Computed values

We ran DFT-LDA on monoclinic P2Se (No. 11) (-1.5% biaxial strain in the (001) plane) and found that its atomic volume is 19 Å³/atom.

When PbFCl-type ZrOS is calculated with r2SCAN meta-GGA, the atomic volume is 14 Å³/atom. As measured, ZrOS (P213) has a volume of 15.40 Å³/atom (diffraction).

We ran DFT (PBEsol) on tetragonal ordered CaS0.75Se0.25 (No. 123) (at 0.5 GPa) and found that its atomic volume is 23 Å³/atom.

When rhombohedral Mn (No. 166) (-1% biaxial strain in the (0001) plane) is calculated with DFT-LDA, the atomic volume is 10 Å³/atom. In experiments on unstrained Mn (I-43m), the volume is 12.21 Å³/atom (298 K, diffraction).

We ran SevenNet-0 (machine-learned potential) on monoclinic Cd3Ga3As3SeS2 (No. 8) and found that its atomic volume is 25 Å³/atom.

We ran r2SCAN+D4 on rhombohedral ordered ZnIn0.5Ga1.5O4 (No. 166) and found that its atomic volume is 11 Å³/atom.

We ran DFT (PBEsol) on cubic CuIn4 (No. 221) and found that its atomic volume is 25 Å³/atom.

We ran DFT-LDA on orthorhombic ZrAsSe (No. 71) and found that its atomic volume is 20 Å³/atom.

When trigonal TiMo3S2Se6 (No. 156) (-1.5% biaxial strain in the (0001) plane) is calculated with rVV10, the atomic volume is 20 Å³/atom.

When rhombohedral PtCuAl4 (No. 166) is calculated with revTPSS, the atomic volume is 16 Å³/atom.

When orthorhombic AgCNS (No. 58) (+1.5% biaxial strain in the (001) plane) is calculated with HSE06 hybrid DFT, the atomic volume is 23 Å³/atom. Experiment gives unstrained AgCNS (Pnnm) a volume of 20.16 Å³/atom (diffraction).

We ran r2SCAN meta-GGA on Zn6Se5S (P31m) and found that its atomic volume is 22 Å³/atom.

When hexagonal CdTi4SnC2 (No. 187) is calculated with DFT (PBEsol), the atomic volume is 15 Å³/atom.

We ran r2SCAN meta-GGA on Ca3Cd2Cu2As4 (P-3m1) (-1.5% biaxial strain in the (11-20) plane) and found that its atomic volume is 21 Å³/atom.

When hexagonal LiBeSb (No. 186) is calculated with PET-OMat-S+D3(BJ) (machine-learned potential), the atomic volume is 16 Å³/atom. Experimentally, it has a volume of 16.78 Å³/atom (diffraction).

When monoclinic Hf2ZrZn3Al6 (No. 12) is calculated with HSE06 hybrid DFT, the atomic volume is 17 Å³/atom.